DFT results

monoclinic AuPS₂ (Pm, monoclinic) was studied in HSE06+D3, where its computed E_gap equals 1.5 eV.

Within HSE06 hybrid DFT, rhombohedral CdGeSe₇Zn₅ (R3m, rhombohedral) is found to have a computed E_gap of 1.5 eV.

tetragonal Mg₄RbSb₃ (P4/mmm, tetragonal) (pressure: 2 GPa) was studied in QSGW, where its computed E_gap equals 1.3 eV.

CsLiMnTe2 (I-4m2) (+1.6% biaxial strain in the (001) plane, other dimensions held) was studied in HSEsol (remark: not the ground state), where its computed E_gap equals 2.1 eV.

Within DD-r2SCANH, Cs5AuSOSe (P4mm) is found to have a computed E_gap of 3.9 eV.

Co2NbSi3 (P-4m2) was studied in LDA (VWN), where its computed E_gap equals 0.0 eV.

rhombohedral O₃PbSr (R-3, rhombohedral) was studied in HISS+SOC, where its computed E_gap equals 3.7 eV. In the lab, O3PbSr (Pnma) shows a band gap of 1.76 eV (optical).

Within HSE06 hybrid DFT, LaPdMnGe2 (I-4m2) (at 10 GPa) is found to have a computed E_gap of 0.0 eV.

tetragonal ordered In₀.₆Ga₀.₄As (I-4m2, tetragonal) (in the In₃Ga₂P₅ lattice) was studied in HSE06 hybrid DFT, where its computed E_gap equals 1.3 eV.

Within HSE06 hybrid DFT, KIrO2 (P63/mmc) is found to have a computed E_gap of 3.3 eV.

cubic AuRuVZn (F-43m, cubic) was studied in HSEsol, where its computed E_gap equals 0.0 eV.

rhombohedral IrNi (R-3m, rhombohedral) was studied in HSE06 hybrid DFT, where its computed E_gap equals 0.0 eV.

Ga3NP2 (I-4m2) (-2% uniaxial strain along [001]) was studied in revPBE0, where its computed E_gap equals 1.9 eV.

La3Bi6SbAs2 (C2/m) (+1% biaxial strain in the (010) plane) was studied in HSE06 hybrid DFT, where its computed E_gap equals 0.0 eV.

Li2HgTe2 (I4/mmm) was studied in r2SCAN meta-GGA, where its computed E_gap equals 0.5 eV.

tetragonal AlIr₂YZr (I-4m2, tetragonal) (uniaxial strain ∥ [001]: -2.4%) was studied in HSE06 hybrid DFT, where its computed E_gap equals 0.0 eV.